{"compound": "NaSnP", "space_group": "P6_3mc", "system": "temperature: 300, grain: 20, mass of: Na, mass: 2.0", "method": "Boltzmann equation in r²SCAN+rVV10, with Na's mass set to 2", "mean lattice thermal conductivity in grains of 20 nm at 300 K by the Boltzmann equation in r2SCAN, with one element's mass changed [W/(m K)]": 2.24}
{"compound": "Li4MgAu", "space_group": "P6/mmm", "method": "r2SCAN", "phonon-limited resistivity at 300 K along the best direction in r2SCAN [μΩ cm]": 13.14, "ratio of the highest to the lowest resistivity by direction in r2SCAN": 1.33, "phonon-limited resistivity at 77 K by Ziman's formula in r2SCAN [μΩ cm]": 2.54, "rise of the phonon-limited resistivity with temperature at 300 K in r2SCAN [% per K]": 0.370, "Drude lifetime of the electrons at 300 K in r2SCAN [fs]": 7.7, "plasma energy in r2SCAN [eV]": 6.36}
{"compound": "ilmenite-type manganese metagermanate", "space_group": "R-3", "method": "r2SCAN", "volume [Å³ per atom]": 10.4, "experimental value": "MnGeO3 (Pbca): volume = 12.07 Å³/atom (diffraction)"}
{"compound": "ordered CdTe0.75Se0.25", "space_group": "Pmm2", "method": "Boltzmann equation in r²SCAN+rVV10", "share of the lattice thermal conductivity that is tunnelling between modes at 300 K by the Boltzmann equation in r2SCAN [%]": 3.00, "ratio of the best direction's lattice thermal conductivity to the worst's at 300 K by the Boltzmann equation in r2SCAN": 1.13, "lattice thermal conductivity in its worst direction at 300 K by the Boltzmann equation in r2SCAN [W/(m K)]": 3.47, "mean width of the phonons, as a share of their frequency, at 300 K by the Boltzmann equation in r2SCAN [%]": 3.10, "mean lattice thermal conductivity at 300 K by the Boltzmann equation in r2SCAN [W/(m K)]": 3.66}
{"compound": "NiZn4", "space_group": "I4/m", "system": "(231) surface, no spin", "method": "r2SCAN", "surface energy [J/m²]": 1.13}
{"compound": "Y2Nb2C3", "space_group": "C2/m", "method": "r2SCAN", "bulk modulus [GPa]": 152}
{"compound": "Sr2GdRuO6", "space_group": "P21/c", "method": "r2SCAN", "volume [Å³ per atom]": 13.9}
{"compound": "Pb2P3O10", "space_group": "Cm", "method": "r²SCAN, from the Fermi surface", "mean plasma frequency [eV]": 1.45}